Calculated properties

PBEsol run on Cd3ZnS3Se (R3m) finished: E_form = -0.50 eV/atom
r²SCAN+D3(BJ)-ATM run on Mg2Sc6O (Fm-3m) finished: E_form = -0.73 eV/atom
LDA run on Cr2NiCu (P4/mmm) finished: E_form = 0.18 eV/atom
r²SCAN+D3(BJ) run on Y3CuO (P4/mbm) finished: E_form = -1.32 eV/atom
PBEsol run on Mn3B4 (Immm), pressurized to 8 GPa finished: magnetization M = 0.61 μ_B/atom
r2SCAN run on Ta2Re4W (C2/m) finished: E_form = -0.14 eV/atom
r2SCAN run on La4Zn3 (R-3) finished: E_form = -0.24 eV/atom
MS1 run on Bi2Ge3S3Te3 (R3m) (remark: doubtful: it includes the strain energy of another functional's geometry) finished: E_form = -0.06 eV/atom
PET-OMat-S (machine-learned potential) run on SrPdIrAl5 (Imm2) (remark: without LO-TO splitting) finished: highest optical phonon frequency at Γ = 429 cm^-1
revTPSS run on SiP2O7 (P63/m), biaxially strained by -2% in the (0001) plane finished: atomic volume = 11.4 Å^3/atom; vs expt.: unstrained SiP2O7 (P21/c): volume 11.01 Å³/atom (diffraction)
BEEF-vdW run on GdAu2Ge2 (I4/mmm) finished: near-Fermi-level density of states (DOS, window half-width ≈ 0.2 eV) = 0.581 states/eV per atom, spin polarization around the Fermi energy = -55.88 %, maximum atom-resolved spin moment = 6.682 μ_B
PBEsol run on CsNbO3 (R3m) finished: ε(0) = 13.4
MACE-MPA-0 (machine-learned potential) run on Sn4SO7 (R3) finished: K_0 = 147 GPa
r²SCAN-L run on SrW2S6 (C2/m) finished: E_form = -0.97 eV/atom
PBEsol run on BaPbTa2O6 (P4/mmm), biaxially strained by -2% in the (001) plane finished: atomic volume = 13.0 Å^3/atom
r²SCAN+rVV10 run on SnSi4C (P3m1) finished: atomic volume = 18.1 Å^3/atom
PBEsol run on Ti3Co3GeSi2 (P-6), +3% uniaxial strain along [0001] finished: atomic volume = 12.9 Å^3/atom
BLYP run on CsKZn2As2 (P-3m1) finished: G_H = 19.61 GPa, Young's modulus (Voigt–Reuss–Hill average) = 48.21 GPa, c11 = 77.04 GPa, c12 = 22.09 GPa, c13 = 9.55 GPa, c33 = 44.21 GPa
LDA run on Nb5Te4 (I4/m), +2% uniaxial strain along [001] finished: near-Fermi-level density of states (DOS, window half-width ≈ 0.2 eV) = 0.669 states/eV per atom
PBEsol run on Co5CuAl4 (P4/mmm), lattice fixed to that of Ir5CuAl4 finished: magnetization M = 0.12 μ_B/atom
r2SCAN run on Ba4CuAgAu2O8 (I4/mmm) finished: atomic volume = 17.6 Å^3/atom
Hartree-Fock run on K4WO5 (I4), +1% biaxial strain in the (110) plane (remark: doubtful: the cells may differ in a second way, such as a distortion that only some of them made, so their differences needn't come from the stated change) finished: E_strain = -1.503 meV atom⁻¹, ⟨σ_∥⟩ (tension positive) = -0.347 GPa
MACE-MPA-0 (machine-learned potential) run on Mg3Cu2In2 (R-3m) finished: E_form = -0.06 eV/atom
r²SCAN+rVV10 run on Ge2SeTe (P21/m), shear strain of +1.12% between the [100] and [010] directions finished: mean distance to the closest neighbouring atom = 2.624 Å, shortest center-to-vertex distance in the Ge coordination polyhedron = 2.547 Å, longest Ge–X distance (X = first-shell neighbor) = 3.397 Å
PBEsol run on Ba5SrLa2Sn8 (I4/mmm) finished: lowest zone-center optical phonon frequency (negative if imaginary) = 26.54 cm^-1
HSE06 run on Cs4Ag2AsBi (Amm2) finished: calculated lowest direct band-gap energy E_dir = 1.403 eV, direction-averaged hole mass m_h (harmonic mean) = 1.355 mₑ
PBEsol run on Pb4Zn4Se2Te3S3 (Pm), on the lattice of Pb4Sn4Se2Te3S3 finished: mean distance to the closest neighbouring atom = 2.612 Å
r²SCAN+D3(BJ)-ATM run on C10H6Br2AgI4N2 (P-1), pressurized to 3 GPa finished: atomic volume = 15.6 Å^3/atom
PBEsol0 run on ZnIn2SnAs4 (I-42m) finished: calculated band gap E_g = 1.18 eV
mTASK run on Rb2PbBr4 (C2/m) finished: calculated lowest direct band-gap energy E_dir = 4.759 eV
PBEsol run on MnCo2Al (Fm-3m) finished: a = 5.624 Å, ρ = 7.461 g/cm3, mean distance to the closest neighbouring atom = 2.435 Å, shortest center-to-vertex distance in the Al coordination polyhedron = 2.435 Å, longest Al–X distance (X = first-shell neighbor) = 2.435 Å; vs expt.: a = 5.756 Å (L2_1)
PBEsol run on BaSr2S3 (C2/c) finished: E_form = -2.17 eV/atom